First-principles data

1. Ba₂Cu₂SSe₂ [C2/m], Pb replacing Cu, substitution level 1/8: HSE06 (remark: doubtful: a hybrid seldom loses a moment, so this one has probably kept a false state from its start) computed width of the largest electronic gap close to EF 1.301 eV, computed energy of the lowest unoccupied state relative to the highest occupied state 0.000 eV, net spin magnetic moment per cell 0.000 μ_B, maximum site-projected spin moment 0.000 μ_B
2. Ba2CuAuO4 [P4/mmm], neutral Cu vacancy, 32-atom cell, from the pure elements: PBEsol defect formation enthalpy ΔHf 2.3 eV
3. Br₅Cs₂GeI [I4mm]: r²SCAN effective mass of electrons 0.39 m₀
4. zinc diphosphide [Pna2₁], (100) slab, 18.4 Å slab: r²SCAN IP 5.2 eV
5. Rh₃SnSr₂ [R-3m], Ba replacing Sr, substitution level 1/8: HSE06 substitutional energy 0.2 eV
6. BNbV [I4/mmm]: PET-OMat-S (machine-learned potential) volume per atom 12 A^3/atom
7. α-germanium(II) telluride, C replacing Ge, substitution level 1/27: r²SCAN computed width of the largest electronic gap close to EF 0.473 eV, computed energy of the lowest unoccupied state relative to the highest occupied state 0.473 eV; vs measured: undoped GeTe (distorted rock salt, R3m): band gap 0.6 eV
8. Pd₅Pt [P-6m2], (11-20) slab, 8.2 Å slab: HSE06 WF 4.9 eV
9. FeMoTi₂ [P4/mmm], (110) slab, 8.5 Å slab: PBEsol DOS near EF (about ±0.2 eV) 1.308 states/eV per atom
10. SrGe2 [Pnma], Ba substituting for Sr (9-fold site), 1 in 8: evGW@r2SCAN computed width of the largest electronic gap close to EF 1.020 eV, computed energy of the lowest unoccupied state relative to the highest occupied state 1.020 eV
11. GaTi [I4₁/amd]: CHGNet 0.3.0 (machine-learned potential) volume per atom 16 A^3/atom
12. Cs2GeCl5I [I4mm]: LDA effective mass of electrons 0.48 m₀
13. AlMg₅Pt₆ [Immm], (001) slab, 12.4 Å slab: HSE06 DOS near EF (about ±0.2 eV) 0.346 states/eV per atom
14. SrZn [Pnma], (001) surface, 6.2 Å film: HSE06 (remark: doubtful: it includes the strain energy of another functional's geometry) surface energy γ 0.5 J/m^2
15. Al₂As₅GaIn₂ [C2]: PBEsol directionally averaged hole effective mass (harmonic mean) 0.114 m₀, G_Hill 34.46 GPa, Young's modulus E in the Hill approximation 87.81 GPa, Poisson's ratio (Voigt–Reuss–Hill average) 0.274, hardness (Vickers, empirical estimate) 5.204 GPa
16. orthorhombic BeSiN2 [Pna21], Ni substituting for Si, 1 in 8: HSE06 computed width of the largest electronic gap close to EF 3.342 eV, computed energy of the lowest unoccupied state relative to the highest occupied state 1.071 eV, net spin magnetic moment per cell 2 μ_B, maximum site-projected spin moment 1.416 μ_B
17. CaInZn [Pnma], Cd replacing In, substitution level 1/8: r2SCAN+D3(BJ) DOS near EF (about ±0.4 eV) 0.385 states/eV per atom
18. AgAuCu₂ [Pmmm], (110) slab, 8.8 Å slab: rVV10 (remark: doubtful) DOS near EF (about ±0.2 eV) 0.405 states/eV per atom
19. S₄Te₄VW₃ [P3m1], Se replacing Te (site 2 of 4), substitution level 1/16: PBEsol+DMFT largest lasting magnetic moment of any d shell in the paramagnetic regime 0.775 μ_B, largest instantaneous d-shell magnetic moment 2.015 μ_B
20. MgIr2 [P63/mmc], (10-10) surface, 13.4 Å film: HSE06 (remark: doubtful: it includes the strain energy of another functional's geometry) surface energy γ 2.0 J/m^2
21. ordered LaP₀.₇₅Sb₀.₂₅ [Pmmm], Ge replacing P (site 2 of 2), substitution level 1/12: BEEF-vdW (remark: doubtful: it includes the strain energy of another functional's geometry) substitutional energy 2.1 eV
22. Mn4GaAl [Cmmm], (100) surface, 3.9 Å film: r²SCAN (remark: doubtful: the reference from which the result counts may be unsound) surface energy γ 1.0 J/m^2
23. C₃HfNb₄ [P6₃/mmc]: mBEEF (remark: doubtful: it includes the strain energy of another functional's geometry) heat of formation -0.5 eV/atom
24. CoHf₃In₂Zr₃ [P-62m]: rSCAN DOS near EF (about ±0.4 eV) 0.971 states/eV per atom
25. Ac2S2Te [P-3m1], (10-11) surface, 11.1 Å film: HSE06 average nearest-neighbor distance 2.938 Å, separation of the film's two opposite outermost atomic planes 9.676 Å, minimum distance between any two atoms 2.743 Å
26. Ba₂Ca₃Sr₂ [R-3m]: r²SCAN a 6.682 Å, length of lattice vector c 28.47 Å
27. AlCaPt [Pbcm], (010) slab, 3.8 Å slab: BEEF-vdW (remark: doubtful: it includes the strain energy of another functional's geometry) surface energy γ 1.2 J/m^2
28. O₂S₇W₃ [Cmmm]: PBEsol volume per atom 24 A^3/atom
29. BaSr5TiO8 [P1], close pair: PBEsol computed width of the largest electronic gap close to EF 2.882 eV, computed energy of the lowest unoccupied state relative to the highest occupied state 2.882 eV
30. NNbTa [P-3m1]: PBEsol C33 444.0 GPa, C44 115.4 GPa, Poisson's ratio (Voigt–Reuss–Hill average) 0.296, vL (polycrystal) 6.061 km/s, shear sound speed (polycrystalline) 3.262 km/s, θD from elastic constants 457.5 K
31. Fe₂IrZr₃ [P4/mmm]: HSE06 computed bandgap energy 0.0 eV
32. CoHf₂Sn [P2₁/m], (010) slab, 5.4 Å slab: HSE06 WF 4.1 eV